DFT results

Crystal; Symmetry; experimental value; Method; Remark; Energy of formation [eV per atom]
MgTiO3; P-1; MgTiO3 (R-3): formation enthalpy = -1570 kJ/mol, or -3.26 eV/atom (298 K, Kubaschewski's thermochemical tables); WC; doubtful: it includes the strain energy of another functional's geometry; -2.93
Zn2NiRh; Fm-3m; -; r2SCAN meta-GGA; -; -0.37